Computed values

| compound | space group | system | measured | method | remark | result |
|---|---|---|---|---|---|---|
| VBrCl | P3m1 | - | - | PBEsol+SOC | not the ground state | maximum local spin moment 2.638 Bohr magnetons; maximum magnitude of the site-projected orbital moment 0.021 Bohr magnetons |
| NaMoAl$_2$F$_6$ | Fm-3m | - | - | MVS | - | maximum local spin moment 2.582 Bohr magnetons |
| GdVO$_4$ | P4/nbm | uniaxially strained by -1% along [110] | - | HSE06 hybrid DFT | - | maximum local spin moment 6.957 Bohr magnetons; elastic strain energy 0.556 meV atom⁻¹; σ (uniaxial, tension positive) -1.479 GPa |
| Cs2PbMnBr6 | P-3m1 | - | - | r2SCAN+rVV10 | - | maximum local spin moment 4.610 Bohr magnetons |
| Rb2CrF5 | P4/mmm | +1.5% biaxial strain in the (001) plane | - | r2SCAN+rVV10 | - | maximum local spin moment 2.525 Bohr magnetons |
| MgFeF$_6$ | R-3 | biaxially strained by +1.6% in the (0001) plane | - | HSE06 hybrid DFT | - | maximum local spin moment 3.578 Bohr magnetons |
| NiC$_2$N$_2$SeS | Cm | uniaxially strained by +3% along [010] | - | HISS | - | maximum local spin moment 1.630 Bohr magnetons |
| VGa$_2$F$_4$ | I4/mmm | - | - | DFT-LDA | - | maximum local spin moment 1.838 Bohr magnetons |
| orthorhombic CuGeO$_3$ | Pmma | uniaxially strained by -0.5% along [010] | - | HSE06+D3(BJ) | not the ground state | maximum local spin moment 0.776 Bohr magnetons; elastic strain energy 0.311 meV atom⁻¹; σ (uniaxial, tension positive) -1.690 GPa |
| CuC$_2$N$_2$S$_2$ | P-1 | - | ordered moment = 0.3 μB (triclinic chain structure, for Cu, 1.4 K, powder neutron diffraction) | HSE06+D3(BJ) | not the ground state | maximum local spin moment 0.638 Bohr magnetons |
| MgV$_2$Cl$_6$ | C2/m | - | - | HISS | not the ground state | maximum local spin moment 2.661 Bohr magnetons |
| magnetite (Fe$_3$O$_4$) | - | at 15 GPa | Fe3O4 (Fd-3m) at ambient pressure: ordered moment = 4 μB (powder, for Fe, 298 K, A (tetrahedral) site, room temperature uncertain) | r2SCAN meta-GGA | doubtful: the run may have ended in a false, metastable or unconverged electronic or spin state | maximum local spin moment 3.936 Bohr magnetons |
| CsNaMoCl$_6$ | P312 | biaxially strained by +1.2% in the (0001) plane | - | r2SCAN meta-GGA | - | maximum local spin moment 1.521 Bohr magnetons; elastic strain energy 0.575 meV atom⁻¹; average in-plane stress (σ$_{xx}$ + σ$_{yy}$)/2 (tensile > 0) 0.223 GPa |
| BaMnSn | P4/nmm | - | - | r2SCAN+rVV10 | - | maximum local spin moment 4.393 Bohr magnetons |
| ScSbCr$_2$O$_6$ | R3 | - | - | r2SCAN meta-GGA | not the ground state; doubtful: two programs disagree under PBEsol | maximum local spin moment 2.572 Bohr magnetons |
| VInSbF$_6$ | P3 | +2% biaxial (0001) strain at constant perpendicular cell length | - | DFT-LDA | - | maximum local spin moment 2.981 Bohr magnetons |
| NaMnSb | P4/nmm | uniaxially strained by -0.5% along [100] | unstrained NaMnSb (PbFCl type, P4/nmm): ordered moment = 4.08 μB (for Mn, extrapolated to 0 K) | r2SCAN+rVV10 | - | maximum local spin moment 4.456 Bohr magnetons |
| Mg$_2$Mn$_2$SeTe$_3$ | P-4m2 | - | - | HSE06 hybrid DFT | not the ground state | maximum local spin moment 4.629 Bohr magnetons |
| Na2MoBr6 | R-3 | -1.5% uniaxial strain along [11-20] | - | HISS | - | maximum local spin moment 1.694 Bohr magnetons |
| Sr$_2$MnSnO$_6$ | I4/m | - | - | SOGGA | - | maximum local spin moment 2.673 Bohr magnetons |
| CoGa2Se4 | I-42m | +0.75% biaxial strain in the (001) plane | - | TASK | - | maximum local spin moment 2.493 Bohr magnetons |
| MnF$_3$ | Pm-3m | - | MnF3 (monoclinic, C2/c): ordered moment = 4 μB (for Mn, neutron diffraction) | TM | - | maximum local spin moment 3.744 Bohr magnetons |
| WVTe$_4$ | P-6m2 | - | - | revTPSS | - | maximum local spin moment 0.980 Bohr magnetons |
| MnTiF$_6$ | Fm-3m | uniaxially strained by -1% along [111] | - | MS-B86bl | - | maximum local spin moment 4.625 Bohr magnetons; elastic strain energy 0.319 meV atom⁻¹; σ (uniaxial, tension positive) -0.443 GPa |